Formula; Symmetry; Case; Method; Remark; Volume [Å³ per atom]; measured
MgZnSiO4; Cmc2_1; -; DFT (PBEsol); -; 8.9; -
Al2PSb; P3m1; +3% isotropic strain within the (0001) plane; DFT (PBEsol); -; 25.6; -
Ca2CdWO6; I4/m; under 6 GPa; PET-MAD-S 1.6 (machine-learned potential); -; 12.3; -
In4Al4NAs7; R3m; under 2 GPa; MACE-MPA-0+D3(BJ) (machine-learned potential); -; 23.1; -
K2HgSe; Fm-3m; -; DFT (PBEsol); -; 30.3; -
MgZnCd2TeSe3; Cm; -; DFT (PBEsol); -; 27.6; -
BiAlO3; P4mm; under 5 GPa; DFT (PBEsol); -; 10.6; -
Ca4BiSeSI; I-4m2; -; MS-PBEl; -; 30.7; -
LaRu2SiAs; I4mm; -0.5% biaxial strain in the (001) plane; hybrid DFT (HSE06); -; 17.8; -
SrPd2SiAs; I4mm; -; MS1; -; 18.9; -
CoV; Pm-3m; -; DFT (r2SCAN); -; 12.1; -
SnSiGe2; C2/m; -; hybrid DFT (HSE06); -; 24.8; -
MgScAu2; P4/mmm; -; SOGGA; -; 18.0; -
Hf2CuIr; Fm-3m; -; DFT (r2SCAN); -; 17.0; -
iron orthoniobate; Cmmm; -; DFT-LDA; not the ground state; 10.7; FeNbO4 (P2/c): volume 10.82 Å³/atom (diffraction)
HfZrAg; I4mm; -; optB88-vdW; -; 21.1; -
L12 titanium trialuminide; -; -; optB88-vdW; -; 15.7; -
delafossite silver aluminum oxide; R-3m; uniaxial strain ε = -1.5% along [1-100]; DFT (PBEsol); -; 10.9; unstrained AgAlO2 (P63/mmc): volume 11.09 Å³/atom (diffraction)
Sr3CaSe8; P2; +2.4% uniaxial strain along [001]; SG4; -; 27.2; -
CaPtSiGe2; I4mm; -; hybrid DFT (HSE06); -; 19.0; -
InAlP2; I-42d; -; PET-OMAD-S (machine-learned potential); -; 22.7; -
Cd2GeSe4; I-42m; +0.8% isotropic strain within the (001) plane; DFT (r2SCAN); -; 28.9; -
GaTlF6; R-3; -; DFT (PBEsol); -; 13.7; -
lutetium; P6_3/mmc; +2% isotropic strain within the (11-20) plane; MS2; -; 28.7; unstrained Lu (P63/mmc): volume 29.50 Å³/atom (diffraction)